Calculated properties

DD-r2SCANH predicts that Si4N4SO (space group Cm) has a theoretical band gap of 7.11 eV.
v2-sregTM predicts that BaCuGe2 (space group Cmcm) has a theoretical band gap of 0.00 eV.
PBEsol gives Zn2Sn2PBi2Sb (space group P1) a theoretical band gap of 0.00 eV.
r2SCAN predicts that La2S3 (space group P21/m) has a theoretical band gap of 1.39 eV. In the lab, La2S3 (phase not stated) shows a band gap of 2.77 eV.
r2SCAN gives InBiV2O8 (space group I-4) (1:1 superlattice) a theoretical band gap of 1.88 eV.
r2SCAN predicts that TiNb (space group P-6m2) (3:3 superlattice) has a theoretical band gap of 0.00 eV.
mBJ predicts that delafossite copper(I) aluminate (space group R-3m) has a theoretical band gap of 2.17 eV.
HISS gives La2VWN4 (space group Pmma) (2:2 superlattice) a theoretical band gap of 0.00 eV.
TM gives HfTiW4N2 (space group P4mm) (1 + 1 superlattice) a theoretical band gap of 0.00 eV.
RS-DDH predicts that BaSrO4 (space group C2/m) (1 + 1 superlattice) (remark: doubtful: the cells may differ in a second way, such as a distortion that only some of them made, so their differences needn't come from the stated change) has a theoretical band gap of 5.12 eV.
r2SCAN predicts that CoIn2 (space group P4/mmm) has a theoretical band gap of 0.00 eV.
LDA predicts that V6GaIr (space group Pm-3) (1:1 superlattice) has a theoretical band gap of 0.00 eV.
HSE06 predicts that CuInSeS (space group Pm) (2:2 superlattice) has a theoretical band gap of 0.92 eV. Measurements on CuInSeS (alloy, I-42d) find a band gap of 1.2 eV.
HSE06 gives MgCdC3 (space group P2/c) (2:2 superlattice) a theoretical band gap of 0.82 eV.
mBEEF gives TaIr3 (space group P63/mmc) a theoretical band gap of 0.00 eV.
PBE0 predicts that SrLiCuO2 (space group Imma) (1:1 superlattice) has a theoretical band gap of 4.09 eV.